{"formula": "Pt9Li2Ag", "sg": "P-3m1", "xc": "r2SCAN", "enthalpy of formation [eV per atom]": -0.30}
{"formula": "Sc2V2AsP3O16", "sg": "Cm, monoclinic", "xc": "PBEsol", "net magnetic moment μ [μB per atom]": 0.17}
{"formula": "ScZr4Se8", "sg": "R-3m, rhombohedral", "case": "neutral missing zirconium atom (site 2 of 2), relative to the pure elements, supercell of 26 atoms", "xc": "LDA", "remark": "doubtful: it includes the strain energy of another functional's geometry", "defect formation enthalpy ΔHf [eV]": 5.02}
{"formula": "AGS", "sg": "Fdd2, orthorhombic", "xc": "r2SCAN", "volume [Å³ per atom]": 21.5, "measured": "AgGaS2 (I-42d): volume = 21.15 Å³/atom (diffraction)"}
{"formula": "Mn2FeSi", "sg": "I4/mmm, tetragonal", "case": "aluminum replacing silicon, 1/8 substitution", "xc": "PBEsol", "remark": "doubtful", "lattice parameter along the a axis [Å]": 3.914, "c lattice constant [Å]": 11.21, "mean dopant-site bond length (CN = 8) [Å]": 2.455, "atomic volume change ΔΩ/Ω0 [%]": 0.760}
{"formula": "ZrCrAlC", "sg": "P-6m2", "xc": "PBEsol", "net magnetic moment μ [μB per atom]": 0.31}
{"formula": "Rb2SnBrCl5", "sg": "I4mm, tetragonal", "xc": "r2SCAN", "maximum zone-centre phonon frequency ω_max of the modelled cell [cm^-1]": 303.1, "energy of mixing ΔE_mix (reference states: Rb2SnBr6 and Rb2SnCl6, both in space group Fm-3m) [meV per atom]": 3.310}
{"formula": "ScTi2N2", "sg": "Immm, orthorhombic", "xc": "PET-MAD-S 1.6 (machine-learned potential)", "compression modulus [GPa]": 171}
{"formula": "Ni2AgAl3", "sg": "P4/mmm", "case": "(110) surface, 8.1 Å film", "xc": "r2SCAN", "surface energy [J m⁻²]": 1.49}
{"formula": "Ti5Ge", "sg": "Cmmm, orthorhombic", "case": "(1 0 0) facet, d_slab = 7.8 Å", "xc": "PBEsol", "work function Φ [eV]": 4.00}
{"formula": "Cs4Mg2Pb2AsP3", "sg": "Fmm2, orthorhombic", "xc": "PET-MAD-S 1.6 (machine-learned potential)", "volume [Å³ per atom]": 33.0}
{"formula": "SrS2O6", "sg": "R3", "xc": "HSE06+D3", "theoretical direct band gap [eV]": 7.402}
{"formula": "Bi2Ge3O9", "sg": "P63/m", "case": "Se substituting for O (next to 1 Ge), 1 in 18", "xc": "PBEsol+D3", "theoretical widest DOS gap near the Fermi level EF [eV]": 2.757, "theoretical E_gap (HOMO-LUMO) [eV]": 2.757}
{"formula": "V2Cu", "sg": "Fmmm", "xc": "r2SCAN", "density of electronic states g(E) within roughly 0.4 eV on either side of the Fermi level [states/eV per atom]": 0.834}
{"formula": "La4YLuO9", "sg": "Cm", "case": "neutral O vacancy (next to 2 La and 2 Lu), 30-atom cell", "xc": "HSE06", "theoretical widest DOS gap near the Fermi level EF [eV]": 3.542, "theoretical E_gap (HOMO-LUMO) [eV]": 1.515}
{"formula": "As2Sb2TeSe2", "sg": "Pm", "xc": "rVV10", "enthalpy of formation [eV per atom]": -0.09}
{"formula": "PtAs", "sg": "P-3m1, trigonal", "case": "neutral missing arsenic atom, 36-atom host supercell, As-rich regime", "xc": "rev-vdW-DF2", "remark": "doubtful: it includes the strain energy of another functional's geometry", "defect formation enthalpy ΔHf [eV]": 1.71}
{"formula": "barium gallate", "sg": "P6322, hexagonal", "xc": "SOGGA11", "enthalpy of formation [eV per atom]": -1.85}
{"formula": "HfZrNi2Au", "sg": "Cmmm, orthorhombic", "xc": "r2SCAN", "mean interatomic distance between zirconium and its 6 nearest neighbouring atoms [Å]": 2.649}
{"formula": "BaAlSnH", "sg": "P3m1", "case": "(11-20) surface, 4.6 Å film", "xc": "HSE06", "theoretical direct band gap [eV]": 1.109}
{"formula": "Sc4Ga3Si", "sg": "Pmm2, orthorhombic", "xc": "HSE06", "density of electronic states g(E) within roughly 0.4 eV on either side of the Fermi level [states/eV per atom]": 0.546}
{"formula": "AuCu4In", "sg": "F-43m, cubic", "case": "lead replacing indium, 1/4 substitution", "xc": "PBEsol", "energy of substitution [eV]": 0.73}
{"formula": "WSnS2Se2", "sg": "Cm, monoclinic", "xc": "r2SCAN+rVV10", "lattice parameter along the a axis [Å]": 12.57, "lattice parameter b [Å]": 3.381, "c lattice constant [Å]": 6.475, "ρ_calc [g/cc]": 6.451, "mean nearest-neighbor separation [Å]": 2.485, "β (conventional cell) [°]": 101.0}
{"formula": "ScTaCo2Bi2", "sg": "Pmn21, orthorhombic", "case": "(1 1 0) facet, d_slab = 7.7 Å", "xc": "r2SCAN", "remark": "doubtful: the gap is so narrow that the bands may be crossed or inverted", "theoretical direct band gap [eV]": 0.144}